* TiNdO2N (Pnma): GGA-PBE volume 12 A^3/atom
* Sn3Ca5Sr (P3m1): GGA-PBE volume 37 A^3/atom
* MnF2 (P21/c): r2SCAN+U volume 12 A^3/atom; vs experimental value: MnF2 (P42/mnm): volume 13.10 Å³/atom (diffraction)
* Tl2MgCa6 (Immm): r²SCAN volume 35 A^3/atom
* LiMnP (Imma): r2SCAN+rVV10 volume 16 A^3/atom
* Ag2S4O13 (C2): r2SCAN+rVV10 volume 14 A^3/atom
* CdCuPS4 (P-42c): r²SCAN volume 22 A^3/atom
* SnAu2Th2 (P4/mbm): r²SCAN volume 26 A^3/atom
* Pd7Se2 (P21/c): r²SCAN volume 16 A^3/atom; vs experimental value: volume 15.45 Å³/atom (diffraction)
* Ag2Se (Cmcm): r2SCAN+rVV10 volume 20 A^3/atom; vs experimental value: Ag2Se (P212121): volume 19.80 Å³/atom (diffraction)
* KMn2RhO6 (P63/mcm): r²SCAN volume 14 A^3/atom
* Co3HgO6 (C2/m): r2SCAN+U volume 11 A^3/atom
* Rh3GdSi2 (Imma): r²SCAN volume 16 A^3/atom
* Fe4NaS4 (Cmmm): r2SCAN+rVV10 volume 19 A^3/atom
* InMgLi2 (Fm-3m): r²SCAN volume 19 A^3/atom
* ThB4 (P4/mbm): r²SCAN volume 11 A^3/atom; vs experimental value: volume 10.83 Å³/atom (diffraction)
* AlHo7Ba12O24 (P-1): HSE volume 17 A^3/atom
* Ga2BeIr2Nb2 (P-4m2): GGA-PBE volume 16 A^3/atom
* TlBrO3 (R3m): r2SCAN+rVV10 volume 17 A^3/atom
* TiCs2S4 (C2221): r2SCAN+rVV10 volume 28 A^3/atom
* CdTl2SiS4 (I-42m): r2SCAN+rVV10 volume 24 A^3/atom
* AuRbBr3Cl (P21): r2SCAN+rVV10 volume 31 A^3/atom
* Zr5Sn2S12 (P-3m1): GGA-PBE volume 28 A^3/atom
* DyOsB2 (Pnma): GGA-PBE volume 13 A^3/atom
* TiCrH4 (P4/mmm): r²SCAN volume 7 A^3/atom
* PdRh3Na2B4 (C222): r²SCAN volume 14 A^3/atom
* CoTi6Sb (Pm-3): r²SCAN volume 16 A^3/atom
* CeCo2B2C (I4/mmm): r²SCAN volume 11 A^3/atom
* MnCa3SrO5 (Cm): r2SCAN+U volume 14 A^3/atom
* Al2MgSc2Si2 (C2/m): GGA-PBE volume 18 A^3/atom
* Na4O(O2) (C2/m): GGA-PBE volume 14 A^3/atom
* Cd4Pd5Gd (P4/m): r²SCAN volume 18 A^3/atom